Calculated properties

crystal & space group & case & method & remark & result & expt. \\
\hline
Zr$_{6}$ZnSb$_{2}$ & #189 & (10-10) slab, slab thickness = 13.2 Å & BEEF-vdW & doubtful: it includes the strain energy of another functional's geometry & γ$_{surf}$ 1.64 J/m2 & - \\
VTa2NbC4 & R-3m & (11-20) surface, 4.6 Å film & HSE06 & - & theoretical energy band gap 0.00 eV & - \\
Dion–Jacobson Nb2BiCsO7 & - & - & HSE06 & - & lattice parameter a 11.58 Å; length of lattice vector b 5.419 Å; unit cell dimension c 5.502 Å & a = 11.37, b = 5.422, c = 5.496 Å (295 K, powder XRD, on the paper's own axes) \\
Ru2Rh9Pt & P4/mmm & neutral Rh vacancy (site 4 of 4), 48-atom cell & PBEsol & - & DOS near E$_{F}$ (about ±0.4 eV) 1.227 states/eV per atom & - \\
Ga$_{3}$AlN$_{2}$P$_{2}$ & #38 & $\mathrm{Ge_{Ga}}$ (site 1 of 2), site fraction 1/18 & PET-OMAD-S (machine-learned potential) & - & substitution energy E$_{sub}$ 0.62 eV & - \\
ScTi2Ru3 & P4/mmm & Pt substituting for Ru (next to 6 Ru and 8 Ti), 1 in 12 & r2SCAN+rVV10 & - & substitution energy E$_{sub}$ -0.75 eV & - \\
dipalladium silicide & #157 & $\mathrm{Ga_{Si}}$ (site 2 of 2), site fraction 1/9 & HSE06 & - & DOS near E$_{F}$ (about ±0.4 eV) 0.202 states/eV per atom & - \\
Sr2CoNbO6 & Fm-3m & As substituting for O, 1 in 24 & r2SCAN+rVV10 & doubtful: it includes the strain energy of another functional's geometry & substitution energy E$_{sub}$ 8.21 eV & - \\